DFT results

SmPd2P2 [I4/mmm]
functional: the Hubbard-I limit (on PBEsol, with multiplets scaled to measurement)
position of the empty 4f level relative to EF: 0.95 eV
Ln valence from DFT+Hubbard-I: 3

tetragonal SmZnSn2 [P4/nmm, no. 129]
functional: the Hubbard-I limit (on PBEsol, with multiplets scaled to measurement)
position of the empty 4f level relative to EF: 1.00 eV
Ln valence from DFT+Hubbard-I: 3

cubic Sm3BiN [Pm-3m, no. 221]
functional: the Hubbard-I limit (on PBEsol, with multiplets scaled to measurement)
position of the empty 4f level relative to EF: 0.50 eV
Ln valence from DFT+Hubbard-I: 3

cubic Sm3CBi [Pm-3m, no. 221]
functional: the Hubbard-I limit (on PBEsol, with multiplets scaled to measurement)
position of the empty 4f level relative to EF: 0.89 eV
Ln valence from DFT+Hubbard-I: 3